* Cd2HfTiO6 (R3): MACE-MPA-0 (machine-learned potential) bulk modulus 136 GPa
* Mo2Ga2C (P63/mmc): HSE06 bulk modulus 176 GPa [lab value: bulk modulus = 139 GPa (synchrotron X-ray diffraction in a diamond anvil cell)]